Calculated properties

[r2SCAN meta-GGA] LaThPbSb in P4/mmm: theoretical band gap = 0.0 eV
[RPBE] Pt3Pd/Ir(111) (ε = −2%, T = 75 °C, p = 10000 Pa): lowest exchange energy with the second layer = 0.59 eV, barrier of O + H = 0.84 eV, barrier of OH + H = 0.31 eV
[HSE06 hybrid DFT] ZnGaON in P3m1: theoretical band gap = 2.6 eV
[r2SCAN meta-GGA] Rb2Re3Se6 in C2/c: energy of formation = -0.8 eV/atom
[PET-MAD, on a structure that it relaxed and DFT didn't] Rh2InSi in Pmmn, (001) surface: adsorption energy of COOH by a learned potential, which relaxed the structure = -0.82 eV, adsorption energy of HCOO by a learned potential, which relaxed the structure = -2.04 eV, adsorption energy of COOH less that of HCOO by a learned potential, which relaxed the structure = 1.22 eV
[r2SCAN meta-GGA] Li3Ir4Ga8 in Pm-3m, H_i: binding energy of one added H atom = -0.46 eV, volume that one added H atom takes up = 7.4 Å³, change of the cell's net moment with one H atom added = 0.00 μB
[r2SCAN meta-GGA] EuGeF in R-3m: energy of formation = -2.3 eV/atom
[r2SCAN meta-GGA] PrHoAl4 in Immm: density = 5.22 g/cm³, energy above competing phases = 50 meV/atom, states at Fermi level = 0.40 per eV per atom
[r²SCAN+rVV10] CsBaF3 in Pnma: density = 4.51 g/cm³, energy above competing phases = 67 meV/atom, cohesive energy = 4.77 eV/atom
[HSE06 hybrid DFT] LiReO2F4 in P-42_1m: theoretical band gap = 5.0 eV
[r²SCAN+rVV10] Sn17BSe35F in Cm: net moment = 0.0 μB/atom
[HSE06 hybrid DFT] ordered Na0.5Li1.5Se in P-4m2: volume = 20 Å³/atom
[rev-vdW-DF2] Cs8BiTe in P4mm: theoretical band gap = 0.0 eV
[Band-to-band tunnelling model with HSE06 gap and PBE momentum matrix elements] 21-µm-thick diamond-cubic carbon drift layer doped at 2×10¹⁵ cm⁻³ (remark: an upper limit): log10 of the tunnelling current at breakdown = -20 A/cm²
[r2SCAN meta-GGA] ordered LiBr0.25Cl0.75 in P-43m: volume = 22 Å³/atom
[PBEsol] Al2O3: the α-Al2O3(0001) surface with 2 F and 2 H added, structure 90a8a5: energy from the start = 0.27 eV
[r2SCAN meta-GGA] ZrIr2 in I-42d, no spin: theoretical band gap = 0.0 eV; vs observed: ZrIr2 (Fd-3m): band gap = 0 eV (a metal, no gap)
[DFT (PBE)] Th2Ga in I4/mcm: theoretical band gap = 0.0 eV
[r²SCAN+rVV10] MAB phase Mo2AlB2, (130) surface plane: work function = 4.9 eV
[G0W0 with the Wannier-Mott model (from r²SCAN)] BeTe in P6_3mc (remark: estimated for the indirect exciton, with the direct one at 4.18 eV, and with the binding by the Wannier-Mott model): theoretical optical gap by G0W0 and the Bethe-Salpeter equation = 3.36 eV; vs observed: BeTe (F-43m): band gap = 2.8 eV
[r²SCAN] MoTe2:Nb (N_Nb = 10^20 cm⁻³, T_growth = 800 °C, anion share = 0.3) (remark: an upper limit): log10 of the compensating charge per cm³ = 12
[r2SCAN meta-GGA] ScZrS3 in P3m1: volume = 22 Å³/atom
[r²SCAN+rVV10] CuTcO4 in I-4, (100) surface: ionization energy = 6.7 eV
[the study of doping limits (r²SCAN, against HSE06's band edges)] RbNbO3 in R3m: p-type doping limit above the valence-band top = 1.19 eV, n-type doping limit below the conduction-band bottom = -0.39 eV